DFT results

compound, space group, system, theory, remark, result, expt.
Sn₃Zr₂S₅Se₅, "P3m1, #156", "I_Se (site 5 of 5), substitution level 1/15", rVV10, -, substitution energy -0.14 eV, -
C11b AlCr₂, -, "vanadium on the aluminum site, substitution level 1/9", r²SCAN+rVV10, -, D(E) averaged from about 0.4 eV below to about 0.4 eV above EF 0.702 states/eV per atom, -
SnSi5, P3m1, "neutral Si-on-Sn antisite (site 2 of 2), 36-atom cell, Sn-rich", OFR2, doubtful: it includes the strain energy of another functional's geometry, defect formation energy -0.70 eV, -
Al₆CoRuFe₄, "Cmmm, #65", -, r²SCAN+rVV10, doubtful: it includes the strain energy of another functional's geometry, alloy formation enthalpy from the Cmmm parent compounds Fe₅CoAl₆ and Ru₅CoAl₆ -8.044 meV per atom, -
Al₂ZnSeTe₃, "P1, #1", -, GGA-PBEsol, -, calculated largest energy gap near the Fermi level 1.552 eV; calculated highest occupied to lowest unoccupied eigenvalue gap 1.552 eV, -
NaAg3Al2B2S8, C2, -, GGA-PBEsol, -, enthalpy of formation -0.61 eV per atom, -
NiGdO₃, "R3̄c, #167", "N_O, 8.33% N doping", r²SCAN, -, D(E) averaged from about 0.4 eV below to about 0.4 eV above EF 0.192 states/eV per atom; degree of spin polarisation around EF 68.20 %; total spin magnetic moment of the cell 31 μB; maximum local spin moment 6.926 μB, -
La4SnPbO10, P2/m, -, LDA, -, average electron effective mass 0.40 mₑ, -
Bi₂NiO₆, "P4₂/mnm, #136", "S_O (next to 1 Ni), substitution level 1/24", r²SCAN+rVV10, -, D(E) averaged from about 0.4 eV below to about 0.4 eV above EF 0.112 states/eV per atom; degree of spin polarisation around EF 14.79 %; total spin magnetic moment of the cell 7.529 μB; maximum local spin moment 1.658 μB, -
CsRbAg2HfSe4, P2, "neutral Hf-on-Ag antisite (site 2 of 2), 36-atom cell", DD-r²SCANH, -, calculated largest energy gap near the Fermi level 1.503 eV; calculated highest occupied to lowest unoccupied eigenvalue gap 1.346 eV; total spin magnetic moment of the cell 1 μB; maximum local spin moment 0.194 μB, -
GaInS₃, "P6₁, #169", "Cl_S (site 2 of 3), substitution level 1/18", HISS, -, calculated largest energy gap near the Fermi level 1.954 eV; calculated highest occupied to lowest unoccupied eigenvalue gap 0.829 eV; total spin magnetic moment of the cell 1 μB; maximum local spin moment 0.303 μB, undoped GaInS3 (P61): band gap 2.73 eV (imaging spectroscopic ellipsometry)
La₈P₃NTe₄, "R3̄m, #166", "neutral V_Te (site 2 of 2), 32-atom supercell, elemental reference states", HSE, doubtful: it includes the strain energy of another functional's geometry, defect formation energy 4.06 eV, -
AlIn₂CoIr₂Ti₃, "Amm2, #38", -, r²SCAN, -, net spin moment 0.04 μB per atom, -
ZrTeS4, C2/m, "sheet, 2 layers", LDA, -, E_vac − E_CBM 5.06 eV, -
Ti₆Si₂CF₆, "P3̄1m, #162", -, r²SCAN+D3(BJ), -, calculated bandgap 0.47 eV, -
Zn₅Au₂Ca (100) surface, "Immm, #71", film thickness 9.5 Å, vdW-DF3-opt2, -, D(E) averaged from about 0.2 eV below to about 0.2 eV above EF 0.444 states/eV per atom, -
Ge₃Si₂, "I4̄m2, #119", -, r²SCAN, -, calculated largest energy gap near the Fermi level 0.685 eV; calculated highest occupied to lowest unoccupied eigenvalue gap 0.685 eV, "Si0.4Ge0.6 (alloy, amorphous): optical gap 1.53 eV (film, hydrogenated (about 10 at.% H), E04 gap (absorption 10^4 cm-1), photothermal deflection spectroscopy)"
Ti₄HfC₅ (110) surface, "I4/mmm, #139", film thickness 8.7 Å, HSE, -, calculated bandgap 0.00 eV, -
CoRhNb₂ (110) surface, "P4/mmm, #123", film thickness 7.9 Å, GGA-PBEsol, -, surface energy γ 2.66 J/m², -
MnFe3, P4/mmm, "(110) surface, 5.9 Å film", MEAM (force field), -, surface energy γ 2.09 J/m², -
C₃Sn₃Si₂, "Cm, #8", -, r²SCAN, -, enthalpy of formation 0.56 eV per atom, -
Ga₂InTe₄, "I4̄, #82", "neutral Ga_In, 35-atom supercell, elemental reference states", AM05, doubtful: it includes the strain energy of another functional's geometry, defect formation energy -0.05 eV, -
AlCuAg₂, "C2/m, #12", -, MACE-MPA-0 (machine-learned potential), -, atomic volume 15.6 Å³ per atom, -
ZnIrLa, -, "slab cut parallel to the (112̄0) plane, ca. 11 Å thick, outermost iridium exchanged for cobalt", HSE03, doubtful: this k-mesh is coarse for a metal, work function φ 3.13 eV, -
GeC, "P3m1, #156", "Ga_Ge (site 5 of 5), substitution level 1/15", r²SCAN, -, unit-cell edge length a 3.231 Å; lattice constant c 13.24 Å; relative variation of the volume per atom 0.325 %, -
NaRuBi2O6, P21/c, "(001) surface, 4.0 Å film", HSE, not the ground state, calculated bandgap 1.85 eV, -
ZrVO4, P2/c, "neutral H interstitial, 24-atom cell", HSE, -, calculated highest occupied to lowest unoccupied eigenvalue gap 1.752 eV; total spin magnetic moment of the cell 5 μB; maximum local spin moment 1.815 μB, -
La3BiO, R-3m, "S substituting for O, 1 in 9", MACE-MPA-0 (machine-learned potential), -, substitution energy 2.96 eV, -
LuLiSTe (112̄0) surface, "P3m1, #156", film thickness 10.2 Å, r²SCAN+D3(BJ)+SOC, -, surface energy γ 0.76 J/m², -
SnHf₂S₃Se₃, "P3m1, #156", "Pb_Sn, substitution level 1/4", LDA, doubtful: it includes the strain energy of another functional's geometry, substitution energy 1.25 eV, -
Ni₄MnSi₆, "I4̄2m, #121", -, WC, doubtful: it includes the strain energy of another functional's geometry, enthalpy of formation -0.26 eV per atom, -
NiCuSrF₆ (100) surface, "C2, #5", film thickness 8.1 Å, GGA-PBEsol, -, net spin moment 0.33 μB per atom, -